{"compound": "SrBiO3", "space_group": "No. 15", "method": "r2SCAN", "calculated width of the largest electronic gap close to EF [eV]": 0.896, "calculated electronic gap between occupied and empty levels [eV]": 0.896}
{"compound": "TlMnAlF6", "space_group": "P312", "system": "neutral O interstitial, 27-atom cell", "method": "r²SCAN+rVV10", "calculated width of the largest electronic gap close to EF [eV]": 1.241, "calculated electronic gap between occupied and empty levels [eV]": 0.098}
{"compound": "hexagonal InN", "method": "MGGAC", "calculated width of the largest electronic gap close to EF [eV]": 0.257, "calculated electronic gap between occupied and empty levels [eV]": 0.257, "experiment": "band gap = 0.69 eV (wurtzite, 0 K)"}
{"compound": "LiCaCl3", "space_group": "No. 161", "method": "PBE0-1/3", "calculated width of the largest electronic gap close to EF [eV]": 8.606, "calculated electronic gap between occupied and empty levels [eV]": 8.606}
{"compound": "Ba2Ag2Se3", "space_group": "P-1", "system": "neutral Ag-on-Se antisite (4-fold site), 28-atom cell", "method": "optB88-vdW", "remark": "doubtful: the moment doesn't fit the electron count, so bands are partly filled on this k-mesh", "calculated width of the largest electronic gap close to EF [eV]": 1.085, "calculated electronic gap between occupied and empty levels [eV]": 0.000}
{"compound": "wurtz-stannite MgCu2SiS4", "system": "boron-on-silicon substitution, 1/4 substitution", "method": "optPBE-vdW", "calculated width of the largest electronic gap close to EF [eV]": 1.863, "calculated electronic gap between occupied and empty levels [eV]": 0.000, "experiment": "undoped MgCu2SiS4 (Pmn21): band gap = 3.2 eV (powder, UV/Vis/NIR diffuse reflectance)"}
{"compound": "PbCO2Cl", "space_group": "No. 12", "system": "iodine-on-chlorine substitution, 1/8 substitution", "method": "PBEsol", "calculated width of the largest electronic gap close to EF [eV]": 2.626, "calculated electronic gap between occupied and empty levels [eV]": 2.626}
{"compound": "Rb2GeCl4Br2", "space_group": "No. 139", "system": "neutral missing chlorine atom, 36 atoms/cell", "method": "PBEsol0", "calculated width of the largest electronic gap close to EF [eV]": 1.792, "calculated electronic gap between occupied and empty levels [eV]": 1.312, "net spin magnetization integrated over the cell [μB]": 1, "largest atomic spin magnetic moment [μB]": 0.212}
{"compound": "Sc4InGa3N8", "space_group": "No. 156", "method": "LDA", "calculated width of the largest electronic gap close to EF [eV]": 1.374, "calculated electronic gap between occupied and empty levels [eV]": 1.374}
{"compound": "rocksalt MgSe", "method": "MS-B86bl", "calculated width of the largest electronic gap close to EF [eV]": 2.326, "calculated electronic gap between occupied and empty levels [eV]": 2.326, "experiment": "MgSe (zinc blende, F-43m): band gap = 4.05 eV (300 K)"}
{"compound": "trirutile Ta2VO6", "system": "sodium-on-vanadium substitution, 1/4 substitution", "method": "PBEsol0", "remark": "not the ground state", "calculated width of the largest electronic gap close to EF [eV]": 1.157, "calculated electronic gap between occupied and empty levels [eV]": 0.000, "net spin magnetization integrated over the cell [μB]": 8, "largest atomic spin magnetic moment [μB]": 2.271}
{"compound": "rhombohedral As2Te3", "system": "bismuth-on-arsenic substitution, 1/14 substitution", "method": "HISS+SOC", "calculated width of the largest electronic gap close to EF [eV]": 0.495, "calculated electronic gap between occupied and empty levels [eV]": 0.495, "experiment": "undoped As2Te3 (monoclinic, C2/m): band gap = 1.0 eV (0 K)"}
{"compound": "Na2Ga2GeS6", "space_group": "No. 43", "system": "neutral missing sulfur atom (site 3 of 3), 44 atoms/cell", "method": "HSE06", "calculated width of the largest electronic gap close to EF [eV]": 3.247, "calculated electronic gap between occupied and empty levels [eV]": 3.247, "experiment": "undoped Na2Ga2GeS6 (orthorhombic, Fdd2): band gap = 3.29 eV"}
{"compound": "NiRe2O8", "space_group": "No. 164", "method": "r2SCAN", "calculated width of the largest electronic gap close to EF [eV]": 2.971, "calculated electronic gap between occupied and empty levels [eV]": 2.971}
{"compound": "Ga3Al5P2As6", "space_group": "No. 160", "method": "HSE06", "calculated width of the largest electronic gap close to EF [eV]": 1.801, "calculated electronic gap between occupied and empty levels [eV]": 1.801}
{"compound": "Hf2TiGeO8", "space_group": "No. 47", "method": "CAM-B3LYP", "calculated width of the largest electronic gap close to EF [eV]": 6.690, "calculated electronic gap between occupied and empty levels [eV]": 6.690}